CdAg7 (space group Fm-3m) by r2SCAN (remark: doubtful) -> isotropic aggregate VS 1.330 km s⁻¹, Debye temperature from elastic constants 172.7 K
Sn4H8N2S2 (space group C2/c), -2% (001) biaxial strain by rVV10 -> cell volume per atom 15.9 Å3/atom
Ag2NiPd9 (space group P4/mmm), -1% (001) biaxial strain by PBEsol -> cell length a 3.845 angstrom, lattice constant c 11.73 angstrom, density ρ 11.80 g/cm^3, ⟨dNN⟩ 2.693 angstrom, min. Ni–1NN distance 2.666 angstrom, maximum distance from Ni to its first-shell neighbors 2.719 angstrom
wolframite-type WMgO4 (space group P2/c), +1% (001) biaxial strain by G0W0+BSE -> lowest direct exciton binding energy 1.091 eV, lowest bright exciton energy 4.495 eV, n at 589 nm including e–h interaction 2.127; vs expt.: unstrained WMgO4 (P2/c): refractive index 2.167 (at 1064 nm, greatest principal value, prisms)
Pb2Sr3Ba3SbGe3 (space group C2), -2% (010) biaxial strain by SevenNet-l3i5 (machine-learned potential) -> cell volume per atom 35.2 Å3/atom
SnTi3 (space group Pm-3m) by SCAN -> cell volume per atom 17.7 Å3/atom
Hf4Ir2Co (space group R-3m) by LDA (remark: doubtful: it includes the strain energy of another functional's geometry) -> formation enthalpy -0.63 eV per atom
AgMg2H5 (space group Cmcm) by PBEsol -> formation enthalpy 0.01 eV per atom
BaTeH6 (space group C2) by PET-MAD-S 1.6 (machine-learned potential) -> formation enthalpy 0.20 eV per atom
La2Cu2O5 (space group Pbam), +0.8% biaxial strain in the (100) plane by PET-MAD-S 1.6 (machine-learned potential) -> energy relative to the unstrained structure 0.988 meV atom⁻¹, half-trace of the in-plane stress tensor (compression negative) 1.648 GPa
MnPb4Se2Te3 (space group I4mm), +2.4% (001) biaxial strain by PBEsol+U (remark: not the ground state) -> net magnetic moment μ 0.50 μB/atom
MnCoY (space group Pmma) by HSE06 -> cell volume per atom 17.1 Å3/atom
ULi6O6 (space group R-3m), +2% axial strain in the [1-100] direction by DD-RSH-CAM -> computed minimum vertical band gap 6.554 eV
FeKSe2 (space group C2/c) by TASK -> computed energy gap 1.49 eV
NiAl3S6 (space group R-3) by PBEsol -> cell volume per atom 16.7 Å3/atom
Ta3Hf3Si4 (space group Amm2), -1% axial strain in the [100] direction by PBEsol -> mean density of states in a window of roughly ±0.2 eV centred on EF 0.304 states/eV per atom, energy relative to the unstrained structure 1.053 meV atom⁻¹, uniaxial normal stress (compression negative) -1.908 GPa